Ag4LiZn3 (space group #229) by PET-OMat-S (machine-learned potential) → volume 16.0 Å³ per atom
Sc2TaNbO8 (space group P1) by DFT (PBEsol) → volume 10.7 Å³ per atom
ZrGe2O6 (space group C222) by DFT (PBE) → volume 19.9 Å³ per atom
RuWO5 (space group #6) by PET-OMat-S (machine-learned potential) → volume 13.4 Å³ per atom
MnFe5 (space group P2/m) by DFT (PBEsol) → volume 10.8 Å³ per atom
ZrGeO4 (space group Pmn21) by DFT (PBE) → volume 18.8 Å³ per atom [experimental value: ZrGeO4 (I41/a): volume = 10.41 Å³/atom (diffraction)]
ordered Sn0.125Ge0.875 (space group #215) by GFN1-xTB (tight binding) → volume 25.2 Å³ per atom
molybdomenite (lead(II) selenite) by SevenNet-l3i5 (machine-learned potential) → volume 17.1 Å³ per atom [experimental value: volume = 16.00 Å³/atom (diffraction)]
CoPd (space group #166) by MEAM (force field) → volume 13.2 Å³ per atom
Ti2SnSiO8 (space group I-4m2) by PBE+U+D3(BJ)-ATM → volume 11.0 Å³ per atom
TiMoN2 (space group #164) by SevenNet-l3i5 (machine-learned potential) → volume 10.1 Å³ per atom
zinc-blende tin monocarbide by PBEsol+D3(BJ) → volume 16.0 Å³ per atom
YSc2AlN4 (space group #47) by DFT-LDA → volume 11.1 Å³ per atom
PtCoNi2Si4 (space group #6) by MACE-MPA-0 (machine-learned potential) → volume 12.8 Å³ per atom
Na6CuAgO4 (space group #148) by PBEsol+U → volume 15.2 Å³ per atom
Rb2CaCdCl6 (space group P4/mmm) by DFT-LDA → volume 27.4 Å³ per atom
LaGa2 (space group #191) by DFT (PBEsol) → volume 23.3 Å³ per atom [experimental value: volume = 23.71 Å³/atom (diffraction)]
ordered Cd0.75Zn0.25Te (space group #215) by SevenNet-0 (machine-learned potential) → volume 34.6 Å³ per atom
ZrTiV2Si8 (space group #21) by DFT (PBE) → volume 14.2 Å³ per atom
L10 NiPt by MACE-MPA-0 (machine-learned potential) → volume 13.4 Å³ per atom
VMn7CN (space group P4/mmm) by DFT-LDA (remark: doubtful) → volume 10.0 Å³ per atom
ordered Sn0.25Si0.75 (space group #156) by DFT (PBEsol) → volume 23.3 Å³ per atom
ScGaAl2N4 (space group #99) by DFT (PBE) → volume 9.7 Å³ per atom
niobium hemicarbide (space group #164) by DFT (PBE) → volume 14.2 Å³ per atom
Ti2PtZn (space group #99) by MACE-MPA-0 (machine-learned potential) → volume 15.5 Å³ per atom
GaAl3PAs3 (space group #38) by PBE+D4 → volume 22.2 Å³ per atom
AlInPAs (space group #8) by GFN1-xTB (tight binding) → volume 23.7 Å³ per atom
AgCu2Sn (space group #40) by DFT (PBE) → volume 16.4 Å³ per atom
Zn6Te4SSe (space group #115) by PET-OMAD-S (machine-learned potential) → volume 25.5 Å³ per atom
tetragonal strontium titanium trioxide (space group #140) by DFT-LDA → volume 11.5 Å³ per atom [experimental value: volume = 11.84 Å³/atom (diffraction)]
NbWS3Se (space group #12) by PBE+D3(BJ) → volume 18.6 Å³ per atom
Ag2CuAl (space group #156) by EAM (force field) → volume 15.8 Å³ per atom